{"compound": "10H-SiC", "space_group": "P3m1", "system": "ε_[1-100] = +2.4%, uniaxial", "experiment": "unstrained SiC (P3m1): volume 10.34 Å³/atom (diffraction)", "method": "Tersoff (force field)", "volume [Å³ per atom]": 10.5}